First-principles data

r²SCAN predicts that Ta3V3Co10 in Imm2 has an atomic volume of 12.0 Å^3/atom. r²SCAN gives AlGe$_{2}$MgY in P3m1, #156 an atomic volume of 21.8 Å^3/atom. r²SCAN predicts that BaAu2ZnIn in I-4m2 has an atomic volume of 24.7 Å^3/atom. DFT-LDA gives CdHg$_{2}$Se$_{3}$ in Cmc2$_{1}$, #36 an atomic volume of 27.7 Å^3/atom. GGA-PBEsol predicts that Ga$_{2}$Mn$_{2}$Si in P$\bar{3}$m1, #164 has an atomic volume of 13.8 Å^3/atom. r²SCAN+SOC predicts that MoNZr in P4/nmm, #129 has an atomic volume of 13.5 Å^3/atom. r²SCAN predicts that Ni$_{2}$Ta$_{5}$Ti in P$\bar{4}$m2, #115 has an atomic volume of 16.0 Å^3/atom. PET-OMat-S (machine-learned potential) predicts that FeSb2 in Pnnm has an atomic volume of 20.4 Å^3/atom. As measured, FeSb2 (Pnnm) has a volume of 20.32 Å³/atom (diffraction). HSE gives Ca$_{3}$Zn$_{11}$ in Immm, #71 an atomic volume of 19.0 Å^3/atom. vdW-DF2 gives CoGeZr in P4/nmm, #129 an atomic volume of 16.9 Å^3/atom. GGA-PBEsol predicts that WRhPt in Imm2 has an atomic volume of 14.5 Å^3/atom. HSE gives Bi$_{3}$Li$_{4}$SbSr$_{4}$ in I4mm, #107 an atomic volume of 28.9 Å^3/atom. GGA-PBEsol predicts that LaPtGa2 in Cmcm has an atomic volume of 20.8 Å^3/atom. HSE gives AgAlTe2 in P-4m2 an atomic volume of 30.7 Å^3/atom. Experimentally, AgAlTe2 (I-42d) has a volume of 29.31 Å³/atom (diffraction). r²SCAN gives Bi2Se2ICl in Pmn21 an atomic volume of 33.7 Å^3/atom. optPBE-vdW gives InLuPd$_{6}$Sc$_{3}$Y in Imm2, #44 an atomic volume of 19.2 Å^3/atom. r²SCAN gives In$_{2}$Pd$_{4}$Sb$_{2}$Ti$_{3}$Zr in C2, #5 an atomic volume of 20.1 Å^3/atom. r²SCAN+SOC predicts that Rh3Ga in Pm-3m has an atomic volume of 13.8 Å^3/atom. DFT-LDA predicts that Tl₂HgSnTe₄ in I4̄2m, No. 121 has an atomic volume of 29.6 Å^3/atom. Experimentally, it has a volume of 31.54 Å³/atom (175 K, diffraction). PET-OMat-S (machine-learned potential) predicts that ZrNi2Si2 in P4/nmm has an atomic volume of 13.7 Å^3/atom. As measured, ZrNi2Si2 (I4/mmm) has a volume of 13.61 Å³/atom (diffraction). r²SCAN gives Zr6C3O2 in C2/m an atomic volume of 13.8 Å^3/atom. r²SCAN predicts that As$_{4}$Ca$_{3}$EuGe$_{2}$ in Cm, #8 has an atomic volume of 24.7 Å^3/atom. r²SCAN predicts that RaCd2P2 in P-3m1 has an atomic volume of 26.8 Å^3/atom. r²SCAN+D3(BJ) predicts that Mo$_{3}$S$_{4}$Se$_{2}$TaTe$_{2}$ in Cm, #8 has an atomic volume of 20.9 Å^3/atom. r²SCAN+SOC predicts that Y2Pt2In in P4/mbm has an atomic volume of 21.9 Å^3/atom. SevenNet-0 (machine-learned potential) gives PdNiSi2 in P21/m an atomic volume of 13.7 Å^3/atom. HSE predicts that AgZn2 in P63/mmc has an atomic volume of 15.6 Å^3/atom. rVV10 gives PdS$_{2}$Se$_{4}$V$_{2}$ in C2/m, #12 an atomic volume of 20.0 Å^3/atom. GGA-PBEsol predicts that S$_{5}$Sn$_{6}$ in C2/m, #12 has an atomic volume of 23.6 Å^3/atom. r²SCAN predicts that GeSe$_{8}$SiZn$_{4}$ in I$\bar{4}$, #82 has an atomic volume of 23.6 Å^3/atom. r²SCAN+SOC gives ScPtGaAl in Cmc21 an atomic volume of 17.0 Å^3/atom. r²SCAN gives HfTe$_{4}$ in P4/mcc, #124 an atomic volume of 32.3 Å^3/atom.